Task: estimate the DFT-r2SCAN result for ordered NiS0.5Se0.5 [No. 132].
Answer: density of states within about 0.4 eV of the Fermi level 0.649 states/eV per atom and energy relative to the P-4m2 order -4.860 meV/atom

Task: estimate the DFT-PBEsol result for Pd4Cd5 [C2/m].
Answer: volume 16.8 Å³/atom

Task: estimate the PET-OMat-S (machine-learned potential) result for CaCu4In [No. 216] (+2% (110) biaxial strain).
Answer: energy relative to the unstrained cell 5.483 meV/atom and mean in-plane stress, positive in tension 2.662 GPa

Q: What does rev-vdW-DF2 give for Ca2Ag2STeF2 [No. 99]?
A: The density is 5.469 g/cm³, the mean distance to the nearest neighbour is 2.555 Å, the lattice constant a is 4.026 Å, the lattice constant c is 9.244 Å and the mean distance from the Ag site to its 8 nearest neighbours is 2.823 Å.

Q: What does DFT-PBEsol give for TaRh [No. 51]?
A: The density of states within about 0.4 eV of the Fermi level is 0.807 states/eV per atom, the shear modulus (Hill average) is 84.11 GPa, the Young's modulus (Hill average) is 227.8 GPa, the highest zone-centre vibration of the computed cell is 211.7 cm⁻¹, the Poisson's ratio (Hill average) is 0.354 and the longitudinal speed of sound in a polycrystal is 4.932 km/s.

Task: estimate the vdW-DF2 result for Fe3N [P6322] (spins up-up-down-down).
Answer: calculated band gap 0.00 eV

Q: What does HSE06+D3(BJ) give for C2H8N4O3 [No. 14] (pressure: 1.5 GPa)?
A: The volume is 8.0 Å³/atom.
As measured, C2H8N4O3 (P21/c) at ambient pressure has a volume of 8.65 Å³/atom (293 K, diffraction).

Task: estimate the OFR2 result for Ta6Pt7 [No. 166] (remark: doubtful: it includes the strain energy of another functional's geometry).
Answer: formation energy -0.44 eV/atom